{"formula": "GaAlN2", "sg": "P3m1", "case": "-2.25% uniaxial strain along [11-20]", "xc": "GW (G0W0 from PBE)", "calculated band gap [eV]": 4.41}
{"formula": "AlGaIn2O6", "sg": "P-6m2", "case": "under 2 GPa pressure", "xc": "HSE06@PBE", "calculated band gap [eV]": 3.80}
{"formula": "TiSeTe", "case": "atomically thin sheet", "xc": "DFT (PBE)", "remark": "doubtful: the gap is so narrow that the bands may be crossed or inverted", "calculated band gap [eV]": 0.14}
{"formula": "NbBiCa2O6", "sg": "I4/m", "xc": "mBJ", "calculated band gap [eV]": 2.57}
{"formula": "MoSSe", "sg": "P-6m2", "case": "+6.75% shear deformation between [11-20] and [1-100]", "measured": "MoSSe (P3m1): optical gap = 1.68 eV (film, 1 layer, photoluminescence)", "xc": "HSE06@PBE", "calculated band gap [eV]": 1.24}
{"formula": "willemite-II trisilicon tetranitride", "sg": "I-43d", "measured": "Si3N4 (amorphous): band gap = 5.0 eV (298 K)", "xc": "HSE06@PBE", "calculated band gap [eV]": 5.60}
{"formula": "W3Ni2Al4", "sg": "C222", "case": "at 7.5 GPa", "xc": "DFT (PBEsol)", "calculated band gap [eV]": 0.00}
{"formula": "VHf4N5", "sg": "R-3m", "xc": "DFT (PBEsol)", "calculated band gap [eV]": 0.00}
{"formula": "LuYLa2O6", "sg": "Pm", "case": "+1.6% biaxial strain parallel to (100)", "xc": "hybrid DFT (HSE06)", "calculated band gap [eV]": 5.37}
{"formula": "ZnMg3O4", "sg": "P4/mmm", "xc": "HSE06@PBE", "calculated band gap [eV]": 4.56}
{"formula": "Zn3Mg2S5", "sg": "R3m", "xc": "HSE06+D3(BJ)-ATM", "calculated band gap [eV]": 3.62}
{"formula": "PtSn", "sg": "P63/mmc", "case": "on the lattice of AuSn", "measured": "unstrained PtSn (B8_1, P63/mmc): band gap = 0 eV (a metal, no gap)", "xc": "revPBE", "calculated band gap [eV]": 0.00}
{"formula": "AuKS", "sg": "Cmcm", "case": "ε = -2.4% along [001], all other strain components zero", "xc": "DFT (r2SCAN)", "calculated band gap [eV]": 2.42}
{"formula": "InB5Al2N8", "sg": "I-4m2", "xc": "HSE06@PBE", "calculated band gap [eV]": 4.42}
{"formula": "HfCs2S3", "sg": "P2_1/m", "case": "ε_[001] = -0.75%, uniaxial", "xc": "HSE06@PBE", "calculated band gap [eV]": 2.54}
{"formula": "CdS (cadmium monosulfide)", "sg": "P6_3mc", "case": "lattice fixed to that of CdSe", "measured": "unstrained CdS (P63mc): band gap = 2.58 eV (at 1.3 K)", "xc": "r²SCAN+D3(BJ)", "calculated band gap [eV]": 1.32}
{"formula": "MoHfN2", "sg": "P6_3/mmc", "case": "under 4 GPa pressure", "xc": "revPBE+SOC", "calculated band gap [eV]": 0.00}
{"formula": "TiGe2O6", "sg": "C222", "case": "at 7.5 GPa", "xc": "hybrid DFT (HSE06)", "calculated band gap [eV]": 6.10}
{"formula": "orthorhombic silicon(IV) selenide", "measured": "SiSe2 (phase not stated): band gap = 2.4 eV", "xc": "GW (G0W0 from PBEsol)", "calculated band gap [eV]": 3.10}
{"formula": "rutile-type silicon(IV) oxide", "case": "under 6 GPa pressure", "measured": "SiO2 (P42/mnm) at ambient pressure: optical gap = 8.75 eV (single crystal, 290 K, optical absorption threshold)", "xc": "HSE06@PBE", "calculated band gap [eV]": 7.87}
{"formula": "Nb2Mo2CN3", "sg": "I4/mmm", "case": "under 10 GPa pressure", "xc": "DFT (r2SCAN)", "calculated band gap [eV]": 0.00}
{"formula": "2H-tungsten(IV) selenide", "case": "-2% biaxial strain parallel to (0001)", "measured": "unstrained WSe2 (2H, P63/mmc): band gap = 1.2 eV", "xc": "r²SCAN0", "calculated band gap [eV]": 2.16}
{"formula": "TiO2 (titanium(IV) oxide)", "sg": "Pca2_1", "case": "lattice fixed to that of HfO2", "measured": "TiO2 (TiO2(B)): band gap = 3.0 eV (n-type)", "xc": "mBJ", "calculated band gap [eV]": 3.03}
{"formula": "B3P2N", "sg": "Cmc2_1", "xc": "HSE06@PBE", "calculated band gap [eV]": 2.56}
{"formula": "W2Se3Te", "sg": "P3m1", "case": "-0.5% biaxial strain in the (0001) plane", "xc": "PBE0@PBE", "calculated band gap [eV]": 1.92}
{"formula": "GeSc2Se2Te2", "sg": "I-4m2", "case": "-2.4% biaxial strain parallel to (001)", "xc": "DFT-LDA", "calculated band gap [eV]": 0.00}
{"formula": "HfZrO4", "sg": "P-4m2", "case": "-2% uniaxial strain along [001]", "xc": "PW91", "calculated band gap [eV]": 4.10}
{"formula": "Li2AgNaH8N4", "sg": "C2", "case": "ε_[001] = +3.6%, uniaxial", "xc": "PBE+D3(BJ)", "calculated band gap [eV]": 2.32}
{"formula": "AlGaInScO6", "sg": "R3", "case": "-3% biaxial strain parallel to (0001)", "xc": "rev-vdW-DF2", "calculated band gap [eV]": 3.27}
{"formula": "BiI (bismuth(I) iodide)", "sg": "Fm-3m", "measured": "BiI (C2/m): band gap = 0.14 eV (ARPES on cleaved)", "xc": "DFT-LDA", "calculated band gap [eV]": 0.00}
{"formula": "TiHfY2O7", "sg": "Cm", "case": "under 5 GPa pressure", "xc": "DFT (r2SCAN)", "calculated band gap [eV]": 3.15}
{"formula": "corundum-type diindium trioxide", "sg": "R-3c", "measured": "optical gap = 3.7 eV (corundum (α))", "xc": "PW91", "calculated band gap [eV]": 1.23}